Computed values

PdCo4 (space group I4/mmm) by MACE-MPA-0 (machine-learned potential) → cell volume per atom 12 Å3/atom
AuIn2 (space group Fm-3m) by PET-OMat-S (machine-learned potential) → cell volume per atom 24 Å3/atom; vs experimental value: volume 22.91 Å³/atom (diffraction)
TlAuNSb (space group R3m), at 3 GPa by DFT (PBE) → cell volume per atom 22 Å3/atom
CaMn2Sb2 (space group P-3m1), -2.4% biaxial strain in the (0001) plane by DFT (r2SCAN) → cell volume per atom 26 Å3/atom
SiO2 (space group C2) by DFT (PBE) → cell volume per atom 18 Å3/atom; vs experimental value: SiO2 (P3221): volume 12.55 Å³/atom (diffraction)
CuGaPCl (space group R3m), ε_[0001] = +4.5%, uniaxial by DFT (PBEsol) → cell volume per atom 21 Å3/atom
ZnSnO3 (space group R3c) by DFT (PBE) → cell volume per atom 12 Å3/atom
Zn2SSe (space group P-4m2), under biaxial strain of +0.75% in the (110) plane by DFT (PBE) → cell volume per atom 22 Å3/atom
FeB-type TiSi (space group Pnma) by DFT (PBE) → cell volume per atom 15 Å3/atom
LiAgPtSn (space group F-43m) by MACE-MPA-0 (machine-learned potential) → cell volume per atom 17 Å3/atom
LiCoGa2 (space group Fm-3m) by DFT (r2SCAN) → cell volume per atom 12 Å3/atom
W2NbCrN4 (space group P3m1), under biaxial strain of +1% in the (0001) plane by DFT (r2SCAN) → cell volume per atom 10 Å3/atom
Na4HgSb2 (space group R-3m) by DFT (LDA) → cell volume per atom 31 Å3/atom
LiInCo4Se8 (space group F-43m) by PET-OMat-S (machine-learned potential) → cell volume per atom 20 Å3/atom
BN (space group Fmm2) by r²SCAN+rVV10 → cell volume per atom 9 Å3/atom; vs experimental value: BN (F-43m): volume 5.91 Å³/atom (diffraction)
GaAl7N8 (space group Pmm2), +0.5% uniaxial strain along [001] by PET-MAD-S 1.6 (machine-learned potential) → cell volume per atom 11 Å3/atom
SrO (space group P6_3/mmc), initial structure: wurtzite by DFT (LDA) → cell volume per atom 19 Å3/atom; vs experimental value: SrO (Fm-3m): volume 17.18 Å³/atom (diffraction)
Hf8C3N3 (space group C2/m), ordered C2/m structure with 67% unlike-atom pairs by DFT (r2SCAN) → cell volume per atom 14 Å3/atom
ZrGa2-type TiAl2 by SevenNet-l3i5 (machine-learned potential) → cell volume per atom 16 Å3/atom; vs experimental value: volume 16.09 Å³/atom (diffraction)
KLiAu2S2 (space group Amm2), under biaxial strain of +1.6% in the (001) plane by PET-MAD-S 1.6+D3(BJ) (machine-learned potential) → cell volume per atom 24 Å3/atom
Sb4Bi3I3 (space group C2/m) by DFT (PBE) → cell volume per atom 38 Å3/atom
hexagonal La2O3 (space group P-3m1), +1.5% uniaxial strain along [1-100] by DFT (LDA) → cell volume per atom 16 Å3/atom; vs experimental value: unstrained La2O3 (Ia-3): volume 18.62 Å³/atom (diffraction)
Fe3Pt2Pd3Ni4 (space group P2/m) by DFT (PBEsol) → cell volume per atom 13 Å3/atom
Pb2BiTaO6 (space group P4/mmm), at 9 GPa by DFT (r2SCAN) → cell volume per atom 14 Å3/atom